Computed values

Formula; Space group; System; Theory; Remark; Static dielectric constant κ; observed
rhombohedral KYS2; #166; biaxially strained by +3% in the (0001) plane; r2SCAN meta-GGA; -; 12; -
rhombohedral CuAlS2; #166; -; PBE+D3(BJ); -; 10; CuAlS2 (I-42d): static permittivity = 7
GeSiC2; P-6m2; +1% uniaxial strain along [0001]; PBEsol+D3(BJ)-ATM; -; 19; -
InAlPAs; Pmm2; -; DFT (PBEsol); doubtful; 13; -
WMoSe4; P-6m2; -0.75% biaxial strain in the (0001) plane; PBE+D3(BJ); -; 14; -
wurtzite AlN; P63mc; -; DFT-LDA; -; 9; static permittivity = 8.8 (298 K)
rhombohedral Li2NbBiO6; #148; under biaxial strain of +2.25% in the (0001) plane, other dimensions fixed; DFT (PBE); -; 58; -
orthorhombic ZrTiO4; #30; -; DFT (PBEsol); -; 41; ZrTiO4 (alloy, Pbcn): static permittivity = 46 (293 K, capacitance bridge at 1 kHz)
rhombohedral KRbSn2O3; #166; -; DFT-LDA; doubtful; 12; -
Al2AsSb; Pmn21; -4.5% uniaxial strain along [010]; DFT (PBEsol); doubtful; 13; -
LiInO2; I41/amd; +3.6% biaxial strain in the (001) plane; DFT (PBEsol); -; 31; -
alpha-MgH2; P42/mnm; -; DFT (PBEsol); -; 11; -
wurtzite GaN; P63mc; +1.5% uniaxial strain along [11-20]; DFT (PBEsol); -; 11; unstrained GaN (P63mc): static permittivity = 8.9 (300 K)
orthorhombic GeSiO4; #65; under biaxial strain of +3% in the (001) plane, other dimensions fixed; DFT-LDA; -; 15; -
monoclinic Mg2ZnCl6; #12; biaxially strained by +2% in the (100) plane; PBE+D3(BJ); -; 7; -
hexagonal LaCl3; -; -; DFT (PBE); -; 10; static permittivity = 9.56 (hexagonal, single crystal, along c, 82 K, IR reststrahlen reflection fit)